{"compound": "NaLi2Cu3Te3", "space_group": "Imm2, No. 44", "method": "HSE06", "formation energy from the elements [eV per atom]": -0.65}
{"compound": "AlTe6I3", "space_group": "R-3c, No. 167", "method": "r2SCAN+D4", "formation energy from the elements [eV per atom]": -0.20}
{"compound": "C4H8O2N4", "space_group": "P-1", "method": "HSE06+D3", "cell volume per atom [Å^3/atom]": 8.4}
{"compound": "Li2PtGa", "space_group": "F-43m, No. 216", "method": "phonons alone in r2SCAN, at 300 K", "electronic mean free path ℓ at room temperature calculated with r²SCAN [nm]": 10.6}
{"compound": "SrIn2P2", "space_group": "R-3m, No. 166", "method": "r2SCAN", "CBM effective mass [m_0]": 0.11}
{"compound": "Ca6NiO8", "space_group": "Fm-3m, No. 225", "method": "r2SCAN", "formation energy from the elements [eV per atom]": -2.75}
{"compound": "Cs2K8U5O20", "space_group": "I4/m, No. 87", "method": "r2SCAN+rVV10", "calculated electronic band gap [eV]": 2.18}
{"compound": "NaZn4AsTe3", "space_group": "P63mc, No. 186", "method": "r2SCAN", "ion-clamped dielectric constant": 8.43, "wavenumber of the lowest optical phonon at the Γ point [cm⁻¹]": 36, "highest optical phonon frequency for q → 0 including the nonanalytic term [cm⁻¹]": 267}
{"compound": "Heusler LuPd2Sn", "method": "PBEsol with the coupling to phonons", "electronic heat capacity coefficient γel [mJ/(mol K²)]": 6.81}
{"compound": "BaAcAgO3", "space_group": "R3m, No. 160", "method": "r2SCAN", "D_calc [g/cm³]": 6.69, "E_coh per atom [eV per atom]": 5.27}
{"compound": "CaGaCH", "space_group": "P4/nmm", "method": "HSE06", "calculated electronic band gap [eV]": 1.62}
{"compound": "Cu2CdSiS4", "space_group": "Pmn21, No. 31", "method": "a calculation of effective masses (r2SCAN on HSE06's structure, without spin-orbit coupling)", "mh* along the lightest direction [m_0]": 0.61, "hole effective mass in the heaviest direction [m_0]": 2.96, "splitting between the top two valence bands at the VBM [eV]": 0.11, "closest approach in energy of the next band to the lowest conduction band in the vicinity of the CBM [eV]": 0.64, "minimum energy spacing between the highest and second-highest valence bands near the band edge [eV]": 0.07, "energy separation between the CBM and the opposite-spin conduction band edge [eV]": 0.00}
{"compound": "NbSbO4", "space_group": "Cc", "method": "r2SCAN+rVV10", "cell volume per atom [Å^3/atom]": 13.5, "measured": "NbSbO4 (Pna21): volume = 13.47 Å³/atom (diffraction)"}
{"compound": "TlFeS2", "space_group": "I-4m2, No. 119", "method": "r2SCAN+rVV10, averaged at 300 K", "direction-averaged hole mass [m_0]": 1.13}
{"compound": "RbTlC4O4", "space_group": "C2/m, No. 12", "method": "HSE06, on the structure from r2SCAN", "electronic contribution to the relative permittivity at the HSE06 level": 2.96}
{"compound": "rubidium telluride", "space_group": "Pnma, No. 62", "method": "a calculation of effective masses (r2SCAN on HSE06+D3's structure, without spin-orbit coupling)", "mh* along the lightest direction [m_0]": 2.53, "hole effective mass in the heaviest direction [m_0]": 5.43, "splitting between the top two valence bands at the VBM [eV]": 0.07, "closest approach in energy of the next band to the lowest conduction band in the vicinity of the CBM [eV]": 0.82, "minimum energy spacing between the highest and second-highest valence bands near the band edge [eV]": 0.00}
{"compound": "HoPd4Ge3", "space_group": "P4/mmm, No. 123", "method": "PBEsol, at 300 K with vibrations", "vibrationally corrected PBEsol equilibrium volume at room temperature [Å^3/atom]": 17.27}
{"compound": "CsBiTe", "space_group": "P4/nmm, No. 129", "method": "r2SCAN+rVV10", "magnetic moment [μB per atom]": 0.00}
{"compound": "Rb2CuVS4", "space_group": "Fddd, No. 70", "method": "r2SCAN+rVV10", "calculated Kane energy at the minimum direct band gap [eV]": 0.19}
{"compound": "Li2SiN2", "space_group": "P-3m1, No. 164", "method": "HSE06", "cell volume per atom [Å^3/atom]": 7.8}
{"compound": "Nb7B4C4", "space_group": "Immm, No. 71", "method": "r2SCAN+rVV10", "cell volume per atom [Å^3/atom]": 10.9, "measured": "volume = 10.91 Å³/atom (diffraction)"}
{"compound": "Li2WO4", "space_group": "R-3", "method": "r2SCAN", "cell volume per atom [Å^3/atom]": 13.5, "measured": "volume = 13.61 Å³/atom (diffraction)"}
{"compound": "Ti(SCN)2Cl2", "space_group": "P-1, No. 2", "method": "r2SCAN+D4", "ν of the most intense IR absorption [cm⁻¹]": 2060, "maximum IR mode intensity [km/mol per formula unit]": 12196, "volume-normalised total infrared band strength [km/mol per Å³]": 89.87, "fraction of the total IR intensity in the strongest line [%]": 74, "highest Γ-point phonon frequency without LO–TO splitting [cm⁻¹]": 2082}
{"compound": "MgRu4Si3", "space_group": "P4/mmm, No. 123", "method": "r2SCAN", "formation energy from the elements [eV per atom]": -0.58}